Simulation summary

- PbZrO3 (lead zirconate) (Amm2, no. 38), uniaxial strain ∥ [100]: -2.4%: PBE lattice parameter along the a axis 4.054 Å, lattice constant b 5.960 Å, length of lattice vector c 6.119 Å, crystal density 7.782 g cm⁻³, mean NN distance 2.093 Å, shortest Pb–neighbor distance in the first coordination shell 2.358 Å [experiment: PbZrO3 (Amm2): a = 4.134, b = 5.89, c = 5.897 Å (diffraction, on the paper's own axes); unstrained PbZrO3 (Pbam): density 8.3 g/cm³]
- Ti2TaHfSi4 (Pmmm, no. 47), -1% biaxial strain parallel to (001): PBEsol lattice parameter along the a axis 3.600 Å, lattice constant b 4.373 Å, length of lattice vector c 7.647 Å, crystal density 7.829 g cm⁻³, mean NN distance 2.613 Å, shortest Hf–neighbor distance in the first coordination shell 2.652 Å
- HfGeO4 (Cmmm), -1.5% biaxial strain in the (001) plane: LDA lattice parameter along the a axis 6.358 Å, lattice constant b 6.478 Å, length of lattice vector c 3.054 Å, crystal density 8.320 g cm⁻³, mean NN distance 1.908 Å, shortest O–neighbor distance in the first coordination shell 1.847 Å
- Al8Se5S3 (Pm, no. 6), +2.4% biaxial strain parallel to (001): PBE+D3(BJ) lattice parameter along the a axis 6.487 Å, lattice constant b 3.749 Å, length of lattice vector c 15.98 Å, crystal density 3.020 g cm⁻³, mean NN distance 2.399 Å, shortest Al–neighbor distance in the first coordination shell 2.346 Å